First-principles data

## trigonal Cu2GaAlO4 in P-3m1, No. 164
DFT (r2SCAN) results
calculated VBM–CBM gap: 1.70 eV
experiment: CuAl0.5Ga0.5O2 (alloy, R-3m): band gap = 2.84 eV (optical absorption)

## tetragonal calcium metaborate in I4/m, No. 87
DFT (PBEsol) results
calculated VBM–CBM gap: 5.49 eV

## In3Ga2BN6 in P3m1
hybrid DFT (HSE06) results
calculated VBM–CBM gap: 0.86 eV

## Cs3AlF6 in I4/mmm
evGW0@PBEsol results
calculated VBM–CBM gap: 9.53 eV

## trigonal Ta2SnS2Se4 in P3m1, No. 156
rev-vdW-DF2 results
calculated VBM–CBM gap: 0.00 eV

## orthorhombic Nb3VPt8 in Immm, No. 71
DFT (PBEsol) results
calculated VBM–CBM gap: 0.00 eV

## monoclinic Cu2ZnSnS3Se in Cc, No. 9, (001) in-plane biaxial strain of +3%
hybrid DFT (HSE06) results
calculated VBM–CBM gap: 0.00 eV

## orthorhombic W2TiMoTe8 in Pmm2, No. 25
TM results
calculated VBM–CBM gap: 0.00 eV